Calculated properties

[PBEsol] LiBePS4 (space group I-4): calculated Eg = 2.6 eV
[r2SCAN] tetragonal GeO₂, -1.5% (001) biaxial strain: calculated Eg = 2.4 eV [experiment: unstrained GeO2 (rutile, P42/mnm): band gap 4.68 eV (10 K, optical absorption)]
[TASK] ordered ZnS₀.₅Te₀.₅ (space group P-4m2, tetragonal), ε_biax = +3.6% in the (001) plane, all other strains zero: calculated Eg = 2.3 eV [experiment: unstrained ZnS0.5Te0.5 (alloy): band gap 2.36 eV]
[HSE06] LiAlSi (space group F-43m): calculated Eg = 0.7 eV
[HSE06@PBE] K₂MgC₂O₆ (space group R-3m, rhombohedral): calculated Eg = 6.2 eV
[HSE03] In2AlNAs2 (space group I-4m2): calculated Eg = 0.0 eV
[PBE] NbWGe4 (space group P4/mmm): calculated Eg = 0.0 eV
[r2SCAN] AlIn₂N₂P (space group I-4m2, tetragonal): calculated Eg = 0.0 eV
[PBEsol] BaSr3N2Br2 (space group Pm): calculated Eg = 1.5 eV
[rVV10] intermetallic Pt₂Cu (space group P-3m1, trigonal), at the lattice parameters of Al₂Cu: calculated Eg = 0.0 eV
[HSE06@PBE] cubic perovskite KTaO₃, uniaxial strain ∥ [001]: -3%: calculated Eg = 3.9 eV [experiment: unstrained KTaO3 (perovskite, cubic, Pm-3m): band gap 3.65 eV (77 K, second of two analyses, Faraday effect)]
[LDA] CaMgGe (space group F-43m): calculated Eg = 0.7 eV
[mBJ] rubidium bismuth sulfide (RbBiS₂) (space group R-3m, rhombohedral), at the lattice parameters of KBiS₂: calculated Eg = 2.1 eV [experiment: unstrained RbBiS2 (R-3m): band gap 1.36 eV (300 K, thermal gap)]
[PBE+D2] w-BN (space group P63mc): calculated Eg = 5.3 eV [experiment: BN (hexagonal, P63/mmc): band gap 6.4 eV (approximate)]
[PBEsol+D3(BJ)] chalcopyrite CuGaTe₂: calculated Eg = 0.5 eV [experiment: band gap 1.23 eV (chalcopyrite)]
[LAK] Ge₂Si (space group I4₁/amd, tetragonal), +1% (001) biaxial strain: calculated Eg = 0.9 eV